CeB4 (P4/mbm): calculated and measured properties

### Lattice constant c
| source | value | notes |
|---|---|---|
| lab | 4.093 Å | tetragonal |
| lab | 4.092 Å | UB4 type |
| rVV10 | 4.099 Å | calculated |
| DFT-HSE06 | 4.121 Å | calculated |
| B3LYP | 4.163 Å | calculated |
| RPBE | 4.1 Å | calculated |
| revPBE+D3 | 4.032 Å | calculated |
| PBE0 | 4.024 Å | calculated |
| SCAN | 4.065 Å | calculated |
| optB86b-vdW | 4.07 Å | calculated |
| DFT-r2SCAN | 4.075 Å | calculated |
| DFT (LDA) | 4.016 Å | calculated |
| MS2 | 4.072 Å | calculated |
| DFT-PBE | 4.075 Å | calculated |
| vdW-DF3-opt2 | 4.062 Å | calculated |
| DFT-PBEsol | 4.041 Å | calculated |

### Volume
| source | value | notes |
|---|---|---|
| lab | 10.64 Å³/atom | diffraction |
| lab | 10.62 Å³/atom | diffraction |
| DFT-PBE | 10.49 Å³/atom | calculated |
| rVV10 | 10.63 Å³/atom | calculated |
| rev-vdW-DF2 | 10.44 Å³/atom | calculated |
| PBE0 | 10.21 Å³/atom | calculated |
| RPBE | 10.68 Å³/atom | calculated |
| BLYP | 10.84 Å³/atom | calculated |
| DFT-r2SCAN | 10.5 Å³/atom | calculated |
| DFT-HSE06 | 10.77 Å³/atom | calculated |
| PBE+D3 | 10.23 Å³/atom | calculated |
| optB88-vdW | 10.56 Å³/atom | calculated |
| r²SCAN+rVV10 | 10.45 Å³/atom | calculated |
| DFT-PBEsol | 10.27 Å³/atom | calculated |
| DFT (LDA) | 10.06 Å³/atom | calculated |
| AM05 | 10.24 Å³/atom | calculated |

### Lattice constant a
| source | value | notes |
|---|---|---|
| lab | 7.205 Å | UB4 type, X-ray diffraction |
| lab | 7.208 Å | - |
| lab | 7.202 Å | tetragonal |
| vdW-DF3-opt2 | 7.155 Å | calculated |
| PBE0 | 7.125 Å | calculated |
| RPBE | 7.217 Å | calculated |
| DFT-r2SCAN | 7.178 Å | calculated |
| DFT (LDA) | 7.079 Å | calculated |
| AM05 | 7.123 Å | calculated |
| HSE06+D3 | 7.151 Å | calculated |
| HSEsol | 7.194 Å | calculated |
| LAK | 7.235 Å | calculated |
| DFT-HSE06 | 7.23 Å | calculated |
| DFT-PBEsol | 7.128 Å | calculated |
| revPBE | 7.207 Å | calculated |
| vdW-DF-cx | 7.162 Å | calculated |
| DFT-PBE | 7.175 Å | calculated |

### Density
| source | value | notes |
|---|---|---|
| lab | 5.74 g/cm³ | theoretical density |
| lab | 5.75 g/cm³ | - |
| lab | 5.734 g/cm³ | X-ray density |
| DFT-PBE | 5.81 g/cm³ | calculated |
| DFT-r2SCAN | 5.8 g/cm³ | calculated |
| r²SCAN+rVV10 | 5.83 g/cm³ | calculated |
| DFT-PBEsol | 5.93 g/cm³ | calculated |